DFT results

crystal, symmetry, case, functional, remark, result, experiment
Ag3AuHg2O8, "P-1, triclinic", +1% [100] uniaxial strain, r2SCAN, doubtful, hole conductivity effective mass (directional harmonic mean) 3.774 m0, -
Cd4HgS4Te, "Cm, monoclinic", (001)-plane biaxial strain: -1.6%, HSE06, -, volume per atom 27.0 Å^3/atom, -
GaBP2, P3m1, -1.6% biaxial strain in the (11-20) plane, M08-HX, -, theoretical minimum direct band gap 3.446 eV, -
YMn2Ga2, "I4/mmm, tetragonal", -, LDA, not the ground state, formation energy -0.20 eV atom⁻¹, -
VCr, "Imma, orthorhombic", -, PBEsol, -, density of states N(E) averaged over approximately E_F ± 0.2 eV 0.793 states/eV per atom; average v_F 4.257 10⁵ m/s; polycrystalline shear modulus in the Voigt-Reuss-Hill approximation 79.47 GPa; Hill-averaged Young's modulus 214.6 GPa; Hill-averaged Poisson ratio 0.350; longitudinal sound speed in the polycrystalline material 6.934 km/s, -
MgCd2Sc6In3, "C2/m, monoclinic", -, r2SCAN+SOC, -, volume per atom 22.2 Å^3/atom, -
TaRh4Al5, "P4/mmm, tetragonal", -, rSCAN, doubtful: it includes the strain energy of another functional's geometry, formation energy -0.98 eV atom⁻¹, -
Na2H2Te, C2/c, -, PBEsol, -, formation energy -0.53 eV atom⁻¹, -
BeO, P42/mnm, +1% biaxial strain in the (001) plane, LDA, -, "relative permittivity ε_r (electronic contribution, averaged over directions) 3.023; mean long-wavelength refractive index 1.739; refractive index difference n_e − n_o -0.019", "unstrained BeO (P63mc): size of the birefringence = 0.014 (single crystal); unstrained BeO (bromellite (wurtzite type), P63mc): refractive index = 1.719 (at 589 nm); unstrained BeO (wurtzite, P63mc): electronic permittivity = 2.95"
In6PAs5, "C222, orthorhombic", (100)-plane biaxial strain: +3%, r2SCAN, -, E(ε) − E(0) 11.74 meV/atom; avg. in-plane stress (+ = tension) 2.167 GPa, -
Ru3CoNiAl5, "P4mm, tetragonal", -, HSE06, -, volume per atom 12.6 Å^3/atom, -
β-V2O5, -, +2% [010] uniaxial strain, HSE06+D3(BJ), -, theoretical minimum direct band gap 3.072 eV, "unstrained V2O5 (Pmmn): smallest direct gap = 2.3 eV (powder, diffuse reflectance)"
monoclinic ScOF, P21/c, "+2% biaxial strain in the (001) plane, other dimensions held", LDA, -, theoretical minimum direct band gap 4.387 eV, -
V4ZnAlC2, P-6m2, +2% uniaxial strain along [1-100], HISS, -, volume per atom 11.6 Å^3/atom, -
theta-Ni2Si, -, -, GFN1-xTB (tight binding), -, volume per atom 12.7 Å^3/atom, volume = 10.51 Å³/atom (diffraction)
V2MoO8, "Cmm2, orthorhombic", -0.75% [100] uniaxial strain, r2SCAN, -, lattice parameter a 3.628 Å; b lattice parameter 19.25 Å; c-axis lattice parameter 4.090 Å; mass per unit volume 3.788 g/cm^3; mean nearest-neighbour (NN) spacing 1.726 Å; minimum distance from Mo to its nearest neighbors 1.700 Å, "V2MoO8 (Cmm2): a = 3.62, b = 19.4, c = 4.13 Å (diffraction, on the paper's own axes)"
LuAlB2O6, "R-3, rhombohedral", -, HSE06, -, formation energy -3.06 eV atom⁻¹, -
TiVSTe3, "P3m1, trigonal", -, HSE06, -, theoretical E_g 0.00 eV, -
Sc4Pt3Zn, "P4/mmm, tetragonal", (001)-plane biaxial strain: +1.6%, r2SCAN, -, volume per atom 18.2 Å^3/atom, -
BaFeS2O8, "P-3m1, trigonal", -, PBEsol, -, volume per atom 14.2 Å^3/atom, -
Cd2CrAl3O8, R-3m, +1.12% shear strain between [11-20] and [0001], PBEsol, -, net magnetization 0.21 μB per atom, -
Ru3CuAl4, "Pmmm, orthorhombic", -, PET-OMat-S (machine-learned potential), -, polycrystalline shear modulus in the Voigt-Reuss-Hill approximation 100.9 GPa; Hill-averaged Young's modulus 253.6 GPa; Hill-averaged Poisson ratio 0.257; longitudinal sound speed in the polycrystalline material 6.492 km/s; transverse elastic wave velocity in the polycrystal 3.714 km/s; θ_D from elastic constants 516.3 K, -
AuCu2Sn4, C2/m, -, optPBE-vdW, doubtful: it includes the strain energy of another functional's geometry, formation energy -0.01 eV atom⁻¹, -
Co2NiPd, "P21/m, monoclinic", -, PET-OMat-S (machine-learned potential), -, volume per atom 12.1 Å^3/atom, -